First-principles data

Compound, Symmetry, Case, Functional, Remark, Theoretical E_gap [eV], lab value
TiMoTaO6, P-31c, "+3% uniaxial strain along [11-20], other dimensions held", r2SCAN meta-GGA, -, 0.66, -
AlBiS, Cmc21, -, HSE06 hybrid DFT, -, 0.00, -
CoTi2Sb, "P21/m, No. 11", -, HSE06 hybrid DFT, -, 0.00, -
Co2Np, "Fd-3m, No. 227", "+2.25% biaxial strain parallel to (001), zero out-of-plane strain", DFT-LDA, -, 0.00, -
orthorhombic Bi2S3, -, at 4 GPa, HSE06+D3(BJ), -, 1.73, "Bi2S3 (orthorhombic, Pnma) at ambient pressure: band gap = 1.3 eV"
Cd3PbS4, "Pm, No. 6", -, TASK, -, 2.17, -
InWV, "P3m1, No. 156", at the lattice parameters of VWAl, HSE06 hybrid DFT, -, 0.00, -
Cd2BaCs2S4, "C2/m, No. 12", -, r2SCAN meta-GGA, -, 2.27, -
InGa3N3Sb, Cm, +1.2% biaxial strain in the (001) plane, AM05, -, 0.00, -
Al4PtNiCo10, "Imm2, No. 44", -4.5% [100] uniaxial strain, WC, -, 0.00, -
Zr3S4Te2, "P3m1, No. 156", -, rev-vdW-DF2, -, 0.00, -
ZrICl, "C2/m, No. 12", -, HSE06+D3, -, 1.09, -
NbZr2ScC4, "P-1, No. 2", -, HSE06 hybrid DFT, -, 0.00, -
Cu2InGaSe2Te2, C2, -, HSE06 hybrid DFT, -, 0.93, -
C4H3N3, Pc, "+4.5% uniaxial strain along [001], other dimensions held", HSE06+D3, -, 5.53, -
Sr2CrTaO6, P4/mcc, -, GW (G0W0@r2SCAN), not the ground state, 2.58, -